Computed values

Formula; Symmetry; Case; expt.; Method; Remark; Result
MgO; -; -; -; PBEsol+SOC; -; mean electron effective mass 0.34 electron masses
InGaO3; No. 161; under biaxial strain of -1.5% in the (0001) plane; -; DFT (PBEsol); -; "lowest optical phonon at the zone centre (negative if imaginary) 136.3 cm⁻¹; mean electronic relative permittivity 4.668; long-wavelength refractive index (mean over directions) 2.160"
pyrochlore In2Ge2O7; -; under biaxial strain of +2.4% in the (001) plane; unstrained In2Ge2O7 (C2/m): volume 12.54 Å³/atom (diffraction); DFT (PBEsol); -; volume 11 Å³ per atom
SrCaTi2O6; No. 121; -; -; MACE-MPA-0 (machine-learned potential); -; lowest optical phonon at the zone centre (negative if imaginary) -113.5 cm⁻¹
Pt5S7Se3; No. 156; P3m1 atomic arrangement with 20% mixed pairs; -; DFT-LDA; -; calculated band gap 0.0 eV
FeGa3; No. 136; under biaxial strain of +1.2% in the (001) plane; -; DFT (PBEsol); -; calculated band gap 0.3 eV
2H-WSe2; -; +1.6% axial strain along [1-100] at fixed cross-section; -; PBE+D3(BJ); -; lowest optical phonon at the zone centre (negative if imaginary) 25.44 cm⁻¹
CaCd2As2; No. 164; under biaxial strain of +1.5% in the (0001) plane; unstrained CaCd2As2 (P-3m1): volume 23.99 Å³/atom (diffraction); MACE-MPA-0 (machine-learned potential); -; volume 25 Å³ per atom
W2CoPt; Pmm2; -; -; revTPSS; -; "density of states within about 0.2 eV of the Fermi level 0.562 states/eV per atom; mean Fermi velocity 4.518 10⁵ m/s"
In2GaP3; No. 44; using the In2GaAs3 cell parameters; -; DFT (PBEsol); without LO-TO splitting; highest zone-center phonon frequency 306 cm⁻¹
Na3ScCl6; P21/c; -; -; BLYP; -; calculated band gap 3.9 eV
Cd3Se2Te; No. 156; -; -; HSE06@PBE; -; calculated band gap 0.8 eV
Cd3ZnSe4; Cmmm; -; -; AM05; without LO-TO splitting; highest zone-center phonon frequency 223 cm⁻¹
ZrSSe; P3m1; -; ZrSSe (P-3m1): band gap 1.46 eV (single crystal, n-type, approximate); DFT-LDA; -; calculated band gap 0.3 eV
Al3InN4; No. 8; uniaxial [010] strain of +0.75%; -; mBJ; doubtful; hole mass (harmonic mean over directions) 1.256 m_e
RuIn2; Fddd; -; -; DFT (PBEsol); -; volume 18 Å³ per atom
fct CoPt; -; -; net moment 1.2 μB/atom; RPBE; -; net magnetic moment 1.2 μB per atom
Li4CaB2O6; No. 58; under biaxial strain of -1.5% in the (100) plane; -; PET-MAD-S 1.6 (machine-learned potential); -; "energy relative to the unstrained cell 1.757 meV/atom; mean in-plane stress, positive in tension -1.902 GPa"
CoNiSi4; No. 123; under biaxial strain of +0.5% in the (001) plane; -; SevenNet-0 (machine-learned potential); -; volume 13 Å³ per atom
HfZr2MoO8; No. 25; -; -; DFT (PBEsol); -; "density 7.633 g/cm³; mean distance to the nearest neighbour 2.097 Å; lattice constant a 3.548 Å; lattice constant b 3.549 Å; lattice constant c 10.11 Å; mean distance from the Mo site to its 4 nearest neighbours 2.085 Å"
Lu2O3; No. 160; -; Lu2O3 (I213): volume 14.02 Å³/atom (diffraction); DFT (PBEsol); -; volume 14 Å³ per atom
GaP; R-3m; -; GaP (zincblende, F-43m): formation enthalpy -100.2 kJ/mol (298 K); r2SCAN meta-GGA; doubtful: it includes the strain energy of another functional's geometry; formation energy -0.4 eV per atom
MgSiAs2; R-3m; +3% biaxial strain in the (0001) plane; -; rSCAN; -; "density of states within about 0.2 eV of the Fermi level 0.472 states/eV per atom; mean Fermi velocity 5.537 10⁵ m/s; energy relative to the unstrained cell 17.08 meV/atom; mean in-plane stress, positive in tension 4.364 GPa"
ScGaN2; No. 166; -; -; DFT (PBEsol); -; calculated smallest direct gap 2.629 eV
ZrMoN2; R-3m; -; -; PET-OMat-S (machine-learned potential); -; "elastic constant C44 185.6 GPa; Poisson's ratio (Hill average) 0.381; longitudinal speed of sound in a polycrystal 6.902 km/s; transverse speed of sound in a polycrystal 3.030 km/s; elastic Debye temperature 457.6 K"
Hf3TiO8; No. 111; using the Hf3ZrO8 cell parameters; -; DFT-LDA; -; calculated band gap 3.2 eV
AgPb; No. 221; -; -; EAM (force field); -; volume 23 Å³ per atom
Mo4FeSe8; No. 216; -; -; DFT (PBEsol); -; formation energy -0.5 eV per atom
Bi2TeSe; P3m1; +2% biaxial strain in the (0001) plane, other dimensions held; -; PBE+D3(BJ); -; "energy relative to the unstrained cell 7.771 meV/atom; mean in-plane stress, positive in tension 1.910 GPa"
Ga5P3As2; R3m; -; -; PET-MAD-S 1.6 (machine-learned potential); -; "shear modulus (Hill average) 45.53 GPa; Young's modulus (Hill average) 112.7 GPa; elastic constant C11 140.1 GPa; elastic constant C12 41.55 GPa; elastic constant C13 32.64 GPa; elastic constant C33 150.8 GPa"
α-Sn; No. 227; -; "Debye temperature 210 K (gray); Sn (I41/amd): transverse speed of sound 1670 m/s (298 K, rolled); Sn (body-centred tetragonal, I41/amd): Vickers hardness 5.2 kgf/mm²; Sn (phase not stated): longitudinal speed of sound 3.32 km/s (plate (bulk) velocity)"; GFN1-xTB (tight binding); -; "Vickers hardness (empirical estimate) 2.593 GPa; longitudinal speed of sound in a polycrystal 3.779 km/s; transverse speed of sound in a polycrystal 1.732 km/s; elastic Debye temperature 178.6 K"
Zn2AsI; No. 160; -; -; WC; -; bulk modulus 35 GPa